Simulation summary

When H at an interstitial site (H_i) in SnGe7Te8 (R3m) is calculated with the study of a defect in HSE06 (with r2SCAN+rVV10's lattice and size correction), the formation energy of interstitial H⁺ at the valence-band top, from H2 gas, by HSE06 is 1.80 eV.

When the (001) facet of Ga3Sb(NO2)4(NO3)16 (I-4) is calculated with r2SCAN+rVV10 (remark: perhaps lowered by a distortion), the surface energy is 0.22 J/m².

When the (01-13) facet of AuGeTe (P-3m1) is calculated with r2SCAN+D4 (remark: perhaps lowered by a distortion), the surface energy is 0.14 J/m².

We ran r2SCAN meta-GGA on the (12-32) facet of LaScO3 (lanthanum scandate) (R-3c) and found that its surface energy is 1.38 J/m².

When Sr2H2Te (I4/mmm) is calculated with HSE06 hybrid DFT, the volume is 22.6 Å³ per atom.

When the (112) facet of LaPt2Si2 (P4/nmm) is calculated with r2SCAN meta-GGA, the surface energy is 1.26 J/m².

When NaFe(TeO3)2 (Pbca) is calculated with r2SCAN+U, the shear modulus is 33 GPa and the Young's modulus is 81 GPa.

When the (102) surface of Sc3CuSi2 (Pnma) is calculated with r2SCAN meta-GGA, the work function is 3.07 eV.

We ran HSE06 hybrid DFT on KHTeOF4 (P21) and found that its theoretical band gap is 6.79 eV.

When ScB3O6 (Ibam) is calculated with the study of doping limits (r2SCAN, against HSE06's band edges), the p-type doping limit above the valence-band top is 1.22 eV and the n-type doping limit below the conduction-band bottom is 0.96 eV.

We ran r2SCAN meta-GGA on the (101) facet of Ni2CrSe4 (C2/m) and found that its work function is 5.43 eV.

We ran r2SCAN meta-GGA on AgTiF6 (P-1) and found that its elongation of the equilibrium shape is 1.11, its flatness of the equilibrium shape is 1.3, its share of the equilibrium shape on its main form of face is 39 %, its mean surface energy of the equilibrium shape is 0.21 J/m², its formation energy of a 5 nm particle is -2.742 eV per atom and its sphericity of the equilibrium shape is 0.817.

We ran r2SCAN meta-GGA on the (10-14) facet of SrHfP2 (R-3m) and found that its work function is 3.74 eV.

When Sr2Sc2O5 (Ima2) is calculated with HSE06 hybrid DFT, the theoretical least direct gap is 4.73 eV.

When the (10-11) facet of ThCo3Si2 (P6/mmm) is calculated with r2SCAN meta-GGA, the work function is 4.15 eV.

When CaAl2Si2-type BaMg2As2 (P-3m1) (start: r²SCAN) is calculated with G0W0@r2SCAN, the least direct gap by G0W0 from r2SCAN is 2.58 eV and the excess of the least direct gap over the band gap by G0W0 from r2SCAN is 0.51 eV.

We ran HSE06 hybrid DFT on CrGeO4 (I41md) and found that its theoretical least direct gap is 1.11 eV.

We ran r2SCAN+rVV10 on K2Y4Cu4Se9 (C2/m) and found that its density is 5.21 g/cm³, its energy above competing phases is 6 meV/atom and its cohesive energy is 4.67 eV/atom.

When Pr2Mo2C3 (P21/c) is calculated with r2SCAN meta-GGA, the bulk modulus is 152 GPa.

We ran r2SCAN+D4 on CuAlP2S6 (P21/c) and found that its bulk modulus is 37 GPa.

In experiments on YInO3 (P63cm), the volume is 13.86 Å³/atom (diffraction). When orthorhombic yttrium indium oxide is calculated with r2SCAN+rVV10, the volume is 12.8 Å³ per atom.

When the (100) facet of LiAgIn2Te4 (I-4) is calculated with r2SCAN+rVV10, the surface energy is 0.50 J/m².

We ran r2SCAN+rVV10 on the (201) surface of BiAuTe (C2/m) and found that its surface energy is 0.31 J/m².

When BaCu2O2 (I41/amd) is calculated with rev-vdW-DF2, the formation energy is -1.48 eV per atom.